Simulation summary

PtCu2Al4 (Cmmm) / PET-OMAD-S (machine-learned potential) / atomic volume: 15 Å3/atom
SrMg$_{2}$P$_{2}$ (No. 164) / DFT-PBEsol / atomic volume: 23 Å3/atom
W$_{4}$AlGe (No. 97) / PET-OMAD-S (machine-learned potential) / atomic volume: 15 Å3/atom
A15 V$_{3}$Ga, (001) in-plane biaxial strain of -1.5% / DFT-r2SCAN / atomic volume: 13 Å3/atom
Ti$_{3}$MoSi$_{2}$ (No. 42), under uniaxial strain of +2% in the [010] direction / MS-B86bl / atomic volume: 15 Å3/atom
Pd$_{4}$InGa$_{3}$Sn$_{4}$ (No. 215) / DFT-r2SCAN / atomic volume: 21 Å3/atom
PdNi$_{2}$AgSn$_{2}$ (No. 65) / optB88-vdW / atomic volume: 19 Å3/atom
GeS$_{2}$ (No. 137) / rev-vdW-DF2 / atomic volume: 22 Å3/atom; vs experiment: GeS2 (I-42d): volume = 22.88 Å³/atom (diffraction)
BeZnS$_{2}$ (No. 115) / DFT-r2SCAN / atomic volume: 17 Å3/atom
BaSbAsO$_{6}$ (No. 149), at p = 4 GPa / DFT-HSE06 / atomic volume: 14 Å3/atom
In$_{2}$B$_{5}$N$_{6}$P (No. 160) / DFT-HSE06 / atomic volume: 9 Å3/atom
Ga$_{2}$Al$_{2}$As$_{3}$P (No. 42) / PET-MAD-S 1.6 (machine-learned potential) / atomic volume: 22 Å3/atom
Ca$_{3}$NF$_{3}$ (No. 221) / DFT-PBEsol / atomic volume: 15 Å3/atom
CoAu$_{2}$CuSn$_{2}$ (No. 71), under uniaxial strain of -0.75% in the [100] direction / PET-OMat-S (machine-learned potential) (remark: not the ground state) / atomic volume: 18 Å3/atom
PdPtZn$_{10}$ (No. 12) / DFT-HSE06 / atomic volume: 14 Å3/atom
τ-MnAl, under uniaxial strain of +1% in the [100] direction / r²SCAN+rVV10 / atomic volume: 13 Å3/atom